{"formula": "ZnRhF6", "sg": "R-3", "case": "+1.6% biaxial strain in the (0001) plane", "xc": "SevenNet-0 (machine-learned potential)", "V/N [Å3/atom]": 14}
{"formula": "Ta2GaC MAX phase", "sg": "P63/mmc, hexagonal", "case": "(0001) in-plane biaxial strain of -1.2%", "xc": "HSE06 hybrid DFT", "V/N [Å3/atom]": 14}
{"formula": "LiBa2AgAs2 (lithium barium silver arsenide)", "sg": "P-6m2, hexagonal", "xc": "DFT-LDA", "V/N [Å3/atom]": 26}
{"formula": "TiPtSi (titanium platinum silicide)", "sg": "F-43m, cubic", "case": "under 8 GPa pressure", "xc": "PET-OMAD-S (machine-learned potential)", "V/N [Å3/atom]": 16}
{"formula": "GaAlS2Se", "sg": "Cm, monoclinic", "case": "(100) in-plane biaxial strain of +0.5%", "xc": "r2SCAN meta-GGA", "V/N [Å3/atom]": 23}
{"formula": "ordered WS0.5Te0.5Se", "sg": "Cm, monoclinic", "xc": "rVV10", "remark": "doubtful: it relaxed to a cell whose proportions differ from the given one's by over 8%", "V/N [Å3/atom]": 22}
{"formula": "intermetallic EuLaZn3In", "sg": "P3m1, trigonal", "xc": "r2SCAN meta-GGA", "V/N [Å3/atom]": 25}
{"formula": "CuC4N2H4Cl2", "sg": "C2/m, monoclinic", "case": "under 3 GPa pressure", "xc": "r2SCAN+D4", "V/N [Å3/atom]": 10, "experimental value": "CuC4N2H4Cl2 (C2/m) at ambient pressure: volume 11.66 Å³/atom (293 K, diffraction)"}
{"formula": "intermetallic YNi4Sn", "sg": "Cmmm, orthorhombic", "xc": "DFT-LDA", "V/N [Å3/atom]": 14}
{"formula": "Sr2AlNbO6", "sg": "Fm-3m", "case": "+3% uniaxial strain along [111]", "xc": "PET-MAD-S 1.6+D3(BJ) (machine-learned potential)", "V/N [Å3/atom]": 12}
{"formula": "ordered PbS0.25Se0.5Te0.25", "sg": "R3m, rhombohedral", "case": "(11-20) in-plane biaxial strain of -1.5%", "xc": "vdW-DF-C09", "V/N [Å3/atom]": 29}
{"formula": "ordered Sc0.75Al0.25N", "sg": "C2/m, monoclinic", "case": "(001) in-plane biaxial strain of +0.75%", "xc": "PET-MAD-S 1.6 (machine-learned potential)", "V/N [Å3/atom]": 11}
{"formula": "CaCu2GeS4", "sg": "I222, orthorhombic", "xc": "HSE06 hybrid DFT", "V/N [Å3/atom]": 21}
{"formula": "CaTaO3 (calcium tantalum oxide)", "sg": "P4/mbm, tetragonal", "xc": "r2SCAN+D3(BJ)-ATM", "V/N [Å3/atom]": 12}
{"formula": "tetragonal scheelite BiVO4", "sg": "I41/a", "case": "-1.5% biaxial strain in the (110) plane", "xc": "r2SCAN+rVV10", "V/N [Å3/atom]": 12, "experimental value": "unstrained BiVO4 (Pbcn): volume 13.51 Å³/atom (diffraction)"}
{"formula": "ScInN2", "sg": "R3m", "xc": "PET-MAD-S 1.6+D3(BJ) (machine-learned potential)", "V/N [Å3/atom]": 15}
{"formula": "B2 CaTe", "xc": "r2SCAN meta-GGA", "V/N [Å3/atom]": 30, "experimental value": "CaTe (Fm-3m): volume 31.93 Å³/atom (diffraction)"}
{"formula": "SrLaAg2Si2 (strontium lanthanum silver silicide)", "sg": "P-3m1, trigonal", "xc": "SevenNet-l3i5 (machine-learned potential)", "V/N [Å3/atom]": 25}
{"formula": "Hf4W", "sg": "I4/m", "xc": "DFT (PBEsol)", "V/N [Å3/atom]": 20}
{"formula": "Al3P2N", "sg": "P-4m2", "xc": "HSE06 hybrid DFT", "V/N [Å3/atom]": 16}
{"formula": "AuIn2", "sg": "Fm-3m", "case": "+0.8% uniaxial strain along [111]", "xc": "HISS", "V/N [Å3/atom]": 23, "experimental value": "unstrained AuIn2 (Fm-3m): volume 22.91 Å³/atom (diffraction)"}
{"formula": "SrMg3SnN4 (strontium magnesium tin nitride)", "sg": "Cm, monoclinic", "case": "(001) in-plane biaxial strain of +0.75%", "xc": "SevenNet-0 (machine-learned potential)", "V/N [Å3/atom]": 15}
{"formula": "BeZn4Se4Te", "sg": "Imm2", "xc": "r2SCAN meta-GGA", "V/N [Å3/atom]": 23}
{"formula": "AgSbF6", "sg": "R-3", "case": "at 3 GPa", "xc": "DFT-LDA", "V/N [Å3/atom]": 13, "experimental value": "AgSbF6 (Ia-3) at ambient pressure: volume 14.93 Å³/atom (diffraction)"}
{"formula": "Si3GeSn2", "sg": "P3m1, trigonal", "xc": "MACE-MPA-0 (machine-learned potential)", "V/N [Å3/atom]": 26}
{"formula": "PbGe2Si5", "sg": "P3m1", "xc": "HSE06 hybrid DFT", "V/N [Å3/atom]": 23}
{"formula": "KIrSe2 (potassium iridium selenide)", "sg": "R3m, rhombohedral", "xc": "rev-vdW-DF2", "V/N [Å3/atom]": 23}
{"formula": "Rb2HfBr6 (rubidium hafnium bromide)", "sg": "I4/m, tetragonal", "xc": "r2SCAN meta-GGA", "V/N [Å3/atom]": 35}
{"formula": "BaAg2TiF8", "sg": "P2/m", "case": "at 8 GPa", "xc": "r2SCAN meta-GGA", "V/N [Å3/atom]": 13}
{"formula": "SeO2", "sg": "P212121, orthorhombic", "xc": "PET-OMAD-S (machine-learned potential)", "V/N [Å3/atom]": 15, "experimental value": "SeO2 (P42/mbc): volume 14.65 Å³/atom (173 K, diffraction)"}
{"formula": "Sr4MgTe5 (strontium magnesium telluride)", "sg": "I4/mmm, tetragonal", "xc": "r2SCAN meta-GGA", "V/N [Å3/atom]": 36}
{"formula": "intermetallic ReAlSn", "sg": "I4mm, tetragonal", "xc": "DFT (PBEsol)", "V/N [Å3/atom]": 16}